Computed values

[r2SCAN+U] CuCrO2 (cuprous chromite) [R-3m]: bulk modulus = 174 GPa [lab value: bulk modulus = 156 GPa (3-layer polytype, powder, synchrotron XRD in diamond anvil cell)]
[r2SCAN] NiSr2Si3 [Fmmm]: bulk modulus = 70 GPa
[r2SCAN] Ti2Te3 [C2/m]: bulk modulus = 47 GPa
[r2SCAN+rVV10] Er2BaTe4 [Pnma]: bulk modulus = 46 GPa
[r2SCAN] Hf2N2Te [P-3m1]: bulk modulus = 150 GPa
[r2SCAN] In5ScCa4 [P4/mmm]: bulk modulus = 43 GPa
[r2SCAN] Zr2AgZn [P4/mmm]: bulk modulus = 109 GPa
[r2SCAN] PdZr5Sb3 [P6_3/mcm]: bulk modulus = 125 GPa
[r2SCAN] Ti3V2B6 [Cmmm]: bulk modulus = 251 GPa
[r2SCAN] ScZrMn4 [F-43m]: bulk modulus = 74 GPa
[r2SCAN+rVV10] PdNF [P-1]: bulk modulus = 50 GPa
[r2SCAN+U] Ta2CrMg2O8 [P-1]: bulk modulus = 128 GPa
[r2SCAN] SnAuAg4 [Amm2]: bulk modulus = 95 GPa
[r2SCAN] Pd3CaF9 [Cc]: bulk modulus = 42 GPa
[r2SCAN] AlMg6O8 [Fm-3m]: bulk modulus = 150 GPa
[r2SCAN] Co8NbHf3 [R3m]: bulk modulus = 190 GPa
[r2SCAN] Rh3Gd [P6_3/mmc]: bulk modulus = 177 GPa
[r2SCAN] AgPtY2 [P2_1/m]: bulk modulus = 88 GPa
[r2SCAN] Ba4SrBi3O12 [Im-3m]: bulk modulus = 111 GPa
[r2SCAN+U] ErCoO3 (erbium cobaltite) [Pnma]: bulk modulus = 229 GPa
[r2SCAN] ZnNiY2 [P2_1/m]: bulk modulus = 67 GPa
[r2SCAN] Al3Cu2NiZr2Sc [Amm2]: bulk modulus = 127 GPa
[r2SCAN+rVV10] Mg5Te4Se [P3m1]: bulk modulus = 40 GPa
[r2SCAN+U] PbUCl6 [P-31c]: bulk modulus = 16 GPa
[r2SCAN] Zn4AgPt [C2/m]: bulk modulus = 125 GPa
[r2SCAN] SnRhS [P2_1/c]: bulk modulus = 126 GPa
[r2SCAN] Mg2CoIn [Cmcm]: bulk modulus = 56 GPa
[r2SCAN] Sn6Rh4Ca [I-42m]: bulk modulus = 115 GPa
[r2SCAN+U] VSnCrO6 [P4_2nm]: bulk modulus = 220 GPa
[r2SCAN+U] Ca6Co3FeO12 [C2]: bulk modulus = 145 GPa
[r2SCAN] Ti2Pt9Ga [P4/mmm]: bulk modulus = 250 GPa
[r2SCAN+rVV10] Sn2O3 (tin sesquioxide) [C2/m]: bulk modulus = 39 GPa